Within EAM (force field), AgZr [#166] is found to have a mean atomic volume of 20.4 A^3/atom. Experimentally, AgZr (P4/nmm) has a volume of 19.85 Å³/atom (diffraction). Within DFT-PBEsol, Co8NbTa2Ti [#160] is found to have a mean atomic volume of 12.1 A^3/atom.